Simulation summary

hcp Cd (space group P63/mmc), at 4 GPa by r2SCAN (remark: doubtful: the cell's symmetry or starting geometry may have kept it from a lower structure) → relative change in volume ΔV/V0 -8.374 %
rock-salt CaSe (space group Fm3̄m) by HSE06@PBE → computed smallest direct gap 4.125 eV [experimental value: smallest direct gap = 4.9 eV]
fluorite-type SrCl₂ (space group Fm3̄m), -0.5% (110) biaxial strain by PBE+D3(BJ) → volume 28.4 Å³/atom [experimental value: unstrained SrCl2 (Fm-3m): volume = 28.30 Å³/atom (diffraction)]
ZrWTi₂C₄ (space group I4̄m2) by PBEsol → E_form -0.70 eV atom⁻¹
Ga₂Se₃ (space group C2/m) by optB88-vdW → density of states within about 0.2 eV of the Fermi energy 0.112 states/eV per atom
Ti (space group P6/mmm), -0.5% biaxial strain in the (0001) plane by PET-OMat-S (machine-learned potential) → strain energy Es 0.745 meV per atom, average in-plane stress (tensile positive) -1.400 GPa
C (space group Fd-3m) by PBE → bulk modulus K 433 GPa [experimental value: bulk modulus = 442 GPa (diamond)]
gray tin (Sn), at p = 2 GPa by PET-OMat-S (machine-learned potential) → volume 35.0 Å³/atom [experimental value: Sn (Fd-3m) at ambient pressure: volume = 34.19 Å³/atom (diffraction)]
CaMg₂Sb₂ (space group P3̄m1), -1.5% (0001) biaxial strain by LDA → mh* (harmonic average over directions) 0.212 m₀, strain energy Es 4.313 meV per atom, average in-plane stress (tensile positive) -1.731 GPa
rock-salt CaS, +2.4% (001) biaxial strain by PBEsol → volume 23.2 Å³/atom [experimental value: unstrained CaS (Fm-3m): volume = 23.03 Å³/atom (diffraction)]
CaCd₂P₂ (space group C2/m) by LDA → volume 20.9 Å³/atom [experimental value: CaCd2P2 (P-3m1): volume = 22.28 Å³/atom (diffraction)]
ScYAl₂N₄ (space group R3m) by PET-MAD-S 1.6 (machine-learned potential) → volume 10.6 Å³/atom